Task: estimate the DFT (r2SCAN) result for MgNiSi (Cmcm).
Answer: volume 13.3 Å^3/atom

Task: estimate the r2SCAN+rVV10 result for PbPtTe (Pca2₁).
Answer: volume 24.3 Å^3/atom

Q: What does DFT (r2SCAN) give for UAu₂Si (Cmcm)?
A: The volume is 20.5 Å^3/atom.

Task: estimate the DFT (r2SCAN) result for U₄BeSi₃ (Pm).
Answer: volume 18.3 Å^3/atom

As measured, MgI2 (P-3m1) has a volume of 34.18 Å³/atom (150 K, diffraction).
Task: estimate the r2SCAN+rVV10 result for MgI2 (Pa-3).
Answer: volume 32.0 Å^3/atom

Task: estimate the r2SCAN+D4 result for GeBrCl₄ (P1).
Answer: volume 30.7 Å^3/atom

Task: estimate the DFT-PBE result for Mn₂Fe₂Co₃Ni (P4/mmm).
Answer: volume 11.9 Å^3/atom

In the lab, SrGaSn (P63/mmc) shows a volume of 27.91 Å³/atom (diffraction).
Task: estimate the DFT (r2SCAN) result for SrGaSn (P6₃/mmc).
Answer: volume 28.4 Å^3/atom

Q: What does DFT-PBE give for SrTcSi (P4/nmm)?
A: The volume is 25.2 Å^3/atom.

In experiments on TiN (Fm-3m), the volume is 9.49 Å³/atom (diffraction).
Task: estimate the DFT (r2SCAN) result for TiN.
Answer: volume 9.5 Å^3/atom

Q: What does DFT (r2SCAN) give for Rh₈Pd₄Te₅ (I4/m)?
A: The volume is 16.9 Å^3/atom.

Task: estimate the DFT-PBE result for RbCrCl₃ (Pm3̄m).
Answer: volume 25.2 Å^3/atom

Task: estimate the r2SCAN+D4 result for Pt₂SeI₂ (I4̄m2).
Answer: volume 28.3 Å^3/atom

Task: estimate the HSEsol result for K3NaS2 (Ibam).
Answer: volume 30.1 Å^3/atom

Q: What does hybrid DFT (HSE06) give for ordered Hf₀.₂₅Ti₀.₇₅O₂ (P4̄m2)?
A: The volume is 12.0 Å^3/atom.

Q: What does r2SCAN+rVV10 give for Ag₂GeTe₃ (Imm2)?
A: The volume is 30.8 Å^3/atom.

Measurements on GdMnO3 (Pnma) find a volume of 11.59 Å³/atom (diffraction).
Task: estimate the DFT-PBE result for GdMnO3 (Pnma).
Answer: volume 11.8 Å^3/atom

Q: What does DFT (r2SCAN) give for LaYOs₄P₄ (P4/mmm)?
A: The volume is 16.9 Å^3/atom.

Task: estimate the DFT (r2SCAN) result for tetragonal BaC2 (I4/mmm).
Answer: volume 23.1 Å^3/atom

In the lab, MnSb2F12 (P-1) shows a volume of 14.37 Å³/atom (diffraction).
Task: estimate the DFT-PBE result for MnSb₂F₁₂ (P1̄).
Answer: volume 16.9 Å^3/atom

Task: estimate the r2SCAN+U result for AgFeCl6 (P2/m).
Answer: volume 25.3 Å^3/atom

Task: estimate the DFT-PBE result for Ba₄PtBi₂ (I4̄2d).
Answer: volume 40.6 Å^3/atom

Q: What does r2SCAN+U give for VOBr2 (Imm2)?
A: The volume is 22.5 Å^3/atom.

Q: What does DFT (r2SCAN) give for LiHf₂Al₃ (R3̄m)?
A: The volume is 17.1 Å^3/atom.

Q: What does DFT (r2SCAN) give for Ca3ZnN4 (P4/nmm)?
A: The volume is 14.8 Å^3/atom.

Q: What does DFT (r2SCAN) give for LiMgB (P6₃/mmc)?
A: The volume is 15.5 Å^3/atom.

As measured, CuSiO3 (R-3) has a volume of 15.50 Å³/atom (diffraction).
Q: What does vdW-DF3-opt2 give for CuSiO₃ (Pmma)?
A: The volume is 11.6 Å^3/atom.

As measured, CoGa3 (P42/mnm) has a volume of 15.33 Å³/atom (diffraction).
Task: estimate the DFT (r2SCAN) result for CoGa₃ (P4₂/mnm).
Answer: volume 15.3 Å^3/atom

Task: estimate the DFT (r2SCAN) result for NaMn₃O₆ (Cmcm).
Answer: volume 12.2 Å^3/atom

Experimentally, Bi2TeSe2 (R-3m) has a volume of 29.43 Å³/atom (diffraction).
Q: What does r2SCAN+rVV10 give for Bi2TeSe2 (P3m1)?
A: The volume is 31.4 Å^3/atom.

Task: estimate the DFT (r2SCAN) result for MgCd₂TeS₂ (I4̄m2).
Answer: volume 27.3 Å^3/atom

Q: What does DFT (r2SCAN) give for Gd₆Ir₂Al (Immm)?
A: The volume is 26.2 Å^3/atom.